Calculated properties

Compound; Space group; System; measured; Method; Remark; Result
IrCu; P-6m2; +1.5% biaxial strain in the (0001) plane; -; GGA-PBEsol; -; lowest zone-centre optic mode frequency (negative when imaginary) 111.3 cm^-1
TiSiC₂; #186; -0.8% [0001] uniaxial strain; -; GGA-PBEsol; -; "energy difference ΔE with respect to the unstrained lattice 0.474 meV/atom; σ (uniaxial, tension positive) -1.333 GPa"
3R-molybdenum disulfide; -; (0001) in-plane biaxial strain of +1.5%; -; MACE-MPA-0+D3(BJ) (machine-learned potential); -; "energy difference ΔE with respect to the unstrained lattice 8.978 meV/atom; average in-plane normal stress (+ tensile, − compressive) 5.275 GPa"
LaB₂; #139; -; -; r²SCAN; -; computed band-gap energy 0.00 eV
4H-tin disulfide; -; -; band gap 2.22 eV (4-layer polytype, optical absorption); PBE+D3(BJ); -; computed band-gap energy 1.08 eV
Sc₂InAlN₄; #65; -; -; GGA-PBEsol; -; computed band-gap energy 0.86 eV
Sn₃Si₃N₈; #6; (010) in-plane biaxial strain of -1.2%; -; GGA-PBEsol; -; m_e* 0.30 mₑ
YInSi₂O₇; #5; -3% [001] uniaxial strain; -; GGA-PBE; -; "harmonic average of the effective mass of holes over crystal directions 2.250 mₑ; energy difference ΔE with respect to the unstrained lattice 4.549 meV/atom; σ (uniaxial, tension positive) -3.556 GPa"
Ba3BPO3; P63/mmc; +2% biaxial strain in the (0001) plane; unstrained Ba3BPO3 (P63/mmc): volume 22.13 Å³/atom (diffraction); GGA-PBEsol; -; cell volume per atom 22.1 Å³/atom
T-lanthanum cuprate; #139; +3.6% biaxial strain parallel to (110), zero out-of-plane strain; -; GGA-PBEsol; -; computed band-gap energy 0.00 eV
SnMoS₄; #187; -; -; PBE+D3(BJ); without LO-TO splitting; top zone-centre optical mode 426 cm^-1
ZrW3Si4; Pmm2; +1.5% shear strain between [001] and [010]; -; GGA-PBE; -; computed band-gap energy 0.00 eV
C15 ZrMn₂; #227; ISPIN = 1; -; GGA-PBE; -; "density of states N(E) averaged over approximately E_F ± 0.2 eV 1.808 states/eV per atom; energy relative to the FM-initialized state 40.05 meV per Mn atom"
Al₂PAs; #160; -; -; SevenNet-l3i5 (machine-learned potential); -; "G_Hill 35.63 GPa; Young's modulus E in the Hill approximation 92.69 GPa; single-crystal elastic constant C11 137.1 GPa; single-crystal elastic constant C12 56.75 GPa; single-crystal elastic constant C13 43.53 GPa; single-crystal elastic constant C33 136.1 GPa"
palladium ditelluride; -; sheet, strained -1% along both in-plane axes; -; GGA-PBEsol; -; "energy difference ΔE with respect to the unstrained lattice 1.554 meV/atom; mean in-plane 2D stress (positive = tensile) -0.378 N/m"
In₂GaSb₃; #44; -; -; r²SCAN; -; compression modulus 46 GPa
HCdOCl; #186; uniaxial strain ∥ [112̄0]: +2.4%, transverse dimensions constant; -; GGA-PBE; -; computed smallest direct gap 2.423 eV
TiSi₃O₈; #115; chemically ordered, P4̄m2; -; MACE-MPA-0 (machine-learned potential); -; cell volume per atom 19.0 Å³/atom
B4NP2As; Amm2; at 4 GPa; -; GFN1-xTB (tight binding); -; cell volume per atom 10.5 Å³/atom
AlN; F-43m; -; band gap 5.34 eV (zinc blende, indirect); GLLB-SC; -; computed band-gap energy 5.98 eV
CsY2CAs; P4mm; -; -; GGA-PBE; -; computed smallest direct gap 0.428 eV
tantalum ditelluride; -; sheet; -; GGA-PBE; -; lowest zone-centre optic mode frequency (negative when imaginary) 93.93 cm^-1
InScO₃; #167; -; -; WC; -; cell volume per atom 12.3 Å³/atom
Ta₂Nb₂CN₃; #156; (0001) in-plane biaxial strain of +1.5%; -; GGA-PBE; -; cell volume per atom 11.1 Å³/atom
Sc2InAlO6; R3; +2% biaxial strain in the (0001) plane; -; MACE-MPA-0 (machine-learned potential); -; "energy difference ΔE with respect to the unstrained lattice 9.906 meV/atom; average in-plane normal stress (+ tensile, − compressive) 6.902 GPa"
W₂SiC; #123; -; -; PET-OMAD-S (machine-learned potential); -; compression modulus 261 GPa
LiScZr₂; #25; at 6 GPa; -; GGA-PBEsol; -; cell volume per atom 19.6 Å³/atom
Sb₂SeTe₂; -; sheet, strained +1.5% along both in-plane axes; -; HSE; doubtful; E_vac − E_CBM 4.24 eV
WC-type niobium nitride; #187; -; NbN (phase not stated): formation enthalpy -59 kcal/mol, or -1.28 eV/atom (298 K); RPBE; doubtful: it includes the strain energy of another functional's geometry; E_f -0.98 eV atom⁻¹
Pb₂HfTaO₆; #225; -; -; MACE-MPA-0 (machine-learned potential); -; cell volume per atom 14.0 Å³/atom
Cs₂CuInI₆; #225; -; -; WC; doubtful: it includes the strain energy of another functional's geometry; E_f -1.11 eV atom⁻¹
SrFeCo₄O₇; #36; -; -; r²SCAN; -; net magnetization 0.31 μ_B/atom